Simulation summary

Crystal	Space group	Case	Functional	Result	experimental value
ordered Zr0.75Ti0.25C	C2/m	Cu as a dilute alloying solute	r²SCAN	Cu solution enthalpy 1.28 eV; copper solution energy E_sol at saturation 1.28 eV; ΔV_rel(Cu) 10.1 Å3; change in heat of solution ΔH_sol on going from the elemental reference to saturation 0.00 eV	-
Zr7In3N2	Cmmm	-	r²SCAN	net magnetic moment μ 0.00 μB per atom	-
Sr2MnMoO6	P2_1/c	-	r2SCAN+U	bulk elastic modulus 136 GPa	-
Zr2Mo3C5(10-13) surface	P-6m2	-	r²SCAN	surface energy 2.68 J m⁻²	-
TiZnGa2(112) surface	P4/mmm	-	r²SCAN	workfunction 4.47 eV	-
Fe5Pd	Cmmm	-	r²SCAN	bulk elastic modulus 176 GPa	-
Ag15Hg2Al15O32	C2/m	-	r²SCAN	theoretical energy band gap 0.24 eV	-
HfNi15Cu14H16	P4	-	r²SCAN	net magnetic moment μ 0.00 μB per atom	-
LaAcN2	Cm	-	HSE	theoretical min. direct gap 1.74 eV; theoretical band gap in the presence of spin-orbit coupling 1.37 eV	-
SrNdON	P4/nmm	-	r²SCAN	modulus of elasticity in shear 67 GPa; modulus of elasticity 163 GPa	-
TaReO6(001) surface	P2_1	-	r2SCAN+rVV10	surface energy 0.48 J m⁻²	-
Fe3Ir13	Amm2	-	r²SCAN	net magnetic moment μ 0.00 μB per atom	-
ordered Zn2Ge0.75Si0.25O4	P2	-	r²SCAN	net magnetic moment μ 0.00 μB per atom	-
K2CuCrF6	Fm-3m	-	HSE	average volume per atom 14.2 Å³ per atom	-
ordered Mg0.75Hg0.25SO4(210) surface	P-4m2	-	r²SCAN	surface energy 0.35 J m⁻²	-
Li5Be2Mo8Si14N32	P-3m1	-	r2SCAN+rVV10	modulus of elasticity in shear 97 GPa; modulus of elasticity 239 GPa	-
Ti2Rh3GeSb3	P3m1	-	GGA-PBEsol	theoretical energy band gap 0.00 eV	-
ordered LiGa0.5Al0.5Te2(102) surface	I-4	-	r2SCAN+rVV10	surface energy 0.49 J m⁻²	-
calcium telluride	P6_3/mmc	-	HSE	theoretical min. direct gap 3.16 eV; theoretical band gap in the presence of spin-orbit coupling 2.71 eV	CaTe (Fm-3m): optical gap 4.1 eV
ordered Cs0.5Na0.5Sr3Nb8O16	Pm	-	r²SCAN	average volume per atom 13.9 Å³ per atom	-
double perovskite Ba2YBiO6	Fm-3m	-	r2SCAN+rVV10	ΔHf -2.74 eV/atom	-
NiRhPt2	P4/mmm	-	r²SCAN	density 16.46 g cm⁻³; energy relative to the most stable decomposition products 20 meV/atom; cohesive energy 5.44 eV/atom; density of states at the Fermi energy 1.17 per eV per atom	-
Zr2ZnGa5	I4/mmm	H interstitial	r²SCAN	E_bind (single H interstitial) -0.72 eV; V(host + one H atom) − V(host) 4.9 Å3; Δμ_tot of the cell upon incorporation of a single H atom 0.00 μB	-
ZrIr(210) surface	Pnma	-	r²SCAN	surface energy 1.76 J m⁻²	-
MgSn2O3	Pnma	-	HSE	theoretical energy band gap 1.63 eV	-
MgRu(001) surface	P4/nmm	-	r²SCAN	workfunction 3.30 eV	-
Ga5V5O20·H2O	P1	-	r²SCAN	net magnetic moment μ 0.00 μB per atom	-
V2CdC	P-3m1	-	r²SCAN	theoretical energy band gap 0.00 eV	-
Ca2Al2Hf2O9	Pbcn	-	r²SCAN	modulus of elasticity in shear 70 GPa; modulus of elasticity 178 GPa	-
TaIr(201) surface	P4/mmm	-	r²SCAN	workfunction 4.60 eV	-
TaNi2Cu	I4/mmm	-	r²SCAN	bulk elastic modulus 225 GPa	-
Cs2HfW2TeO12	C2/m	-	HSE	net magnetic moment μ 0.00 μB per atom	-